1. LiSrAs in #62: HSE06+D3 mean atomic volume 21.4 Å³ per atom [measured: volume 23.13 Å³/atom (295 K, diffraction)]